Computed values

| compound | space group | case | functional | remark | result | lab value |
|---|---|---|---|---|---|---|
| BaNbPt4 | F-43m | - | PET-OMat-S (machine-learned potential) | - | V/N 19.6 Å³/atom | - |
| TiSeTe | - | free-standing 2D crystal, constrained to the HfSeTe lattice | r2SCAN+D3(BJ)-ATM | - | valence band maximum below the vacuum level 5.12 eV | - |
| Pt2PdTe3 | Cmc2_1 | -1% (001) biaxial strain | PBE | - | a-axis lattice constant 4.214 angstrom; lattice parameter b 22.02 angstrom; cell parameter along the c axis 5.742 angstrom; crystallographic density Dx 10.96 g/cm^3; nearest-neighbor distance averaged over all atoms 2.793 angstrom; shortest center-to-vertex distance in the Pd coordination polyhedron 2.795 angstrom | - |
| Pt2FeMg3 | Fd-3m | - | PBE | - | maximum site-projected spin moment 2.910 μ_B | - |
| NbTi2Si2Ge | P2/m | +4.5% biaxial strain in the (001) plane | r2SCAN | - | D(E) averaged from about 0.2 eV below to about 0.2 eV above EF 0.473 states/eV per atom; strain-induced change in total energy 40.94 meV/atom; average in-plane stress (tensile positive) 9.403 GPa | - |
| MgGe2O5 | Cmcm | - | SevenNet-0 (machine-learned potential) | - | lowest optical-branch frequency at the BZ center (negative for an imaginary mode) 113.5 cm-1 | - |
| tetragonal RuNb | - | +0.5% uniaxial strain parallel to [110] | PBEsol | - | a-axis lattice constant 3.034 angstrom; cell parameter along the c axis 3.361 angstrom; crystallographic density Dx 10.41 g/cm^3; nearest-neighbor distance averaged over all atoms 2.719 angstrom; shortest center-to-vertex distance in the Ru coordination polyhedron 2.719 angstrom; maximum first-shell bond length around ruthenium 3.361 angstrom | unstrained RuNb (P4/mmm): a = 3, c = 3.38 Å (diffraction) |
| CsGeI2Br | Pmmm | at 1 GPa | PW91 | - | V/N 38.4 Å³/atom | - |
| MgCa3O4 | P4/mmm | - | LDA | - | theoretical lowest direct band-gap energy E_dir 3.640 eV | - |
| Ru2LaKO6 | P4/mmm | - | PBEsol | doubtful | spin polarisation near the Fermi level 10.44 %; maximum site-projected spin moment 0.186 μ_B | - |
| ordered Sn0.125Si0.875 | P-43m | - | PBE | - | V/N 22.1 Å³/atom | - |
| CuFeMn6 | Pm-3 | - | PBE | doubtful; without LO-TO splitting | highest Γ-point phonon frequency 299 cm-1 | - |
| ordered In0.75Ga0.25P | R3m | +3% uniaxial strain parallel to [0001] | PBEsol | - | a-axis lattice constant 4.053 angstrom; cell parameter along the c axis 41.27 angstrom; crystallographic density Dx 4.566 g/cm^3; nearest-neighbor distance averaged over all atoms 2.485 angstrom; shortest center-to-vertex distance in the P coordination polyhedron 2.388 angstrom; maximum first-shell bond length around phosphorus 2.591 angstrom | - |
| rock-salt BaSe | - | - | HSEsol | - | theoretical band-gap energy 2.70 eV | band gap 3.7 eV |
| Sn2NP | R-3m | - | PBE | - | E_f 0.40 eV per atom | - |
| GeScInTe4 | I-4m2 | - | PET-MAD-S 1.6 (machine-learned potential) | - | V/N 30.3 Å³/atom | - |
| MoBiCrSb3 | Pm | +1.2% uniaxial strain parallel to [100] | PW91 | doubtful | strain-induced change in total energy 0.990 meV/atom; σ_uniaxial (tensile > 0) 1.065 GPa | - |
| tetragonal BiOBr | P4/nmm | - | r2SCAN+D3(BJ) | - | lowest optical-branch frequency at the BZ center (negative for an imaginary mode) 60.78 cm-1 | - |
| ordered AlTe0.25Se0.5S0.25 | - | free-standing 2D crystal | PBEsol | doubtful | valence band maximum below the vacuum level 5.33 eV | - |
| Pb2Ni3S2 | R-3m | - | LDA | - | V/N 16.6 Å³/atom | volume 17.51 Å³/atom (diffraction) |
| ordered Na0.5Cs0.5Cl0.5I0.5 | P4/mmm | - | PBE | - | V/N 45.4 Å³/atom | - |
| AlAg | P-6m2 | +2.4% strain along the [0001] axis, no transverse cell relaxation | PBEsol | doubtful | strain-induced change in total energy 5.537 meV/atom | - |
| Zr2HfN3 | P-3m1 | - | PET-MAD-S 1.6 (machine-learned potential) | - | lowest optical-branch frequency at the BZ center (negative for an imaginary mode) 74.18 cm-1 | - |
| cubic LaH2 | - | initial structure: I4/mmm | PW91 | - | D(E) averaged from about 0.2 eV below to about 0.2 eV above EF 0.328 states/eV per atom; average vF 4.961 10⁵ m/s; relative energy (fluorite-type polymorph taken as zero) 0.94 meV/atom | - |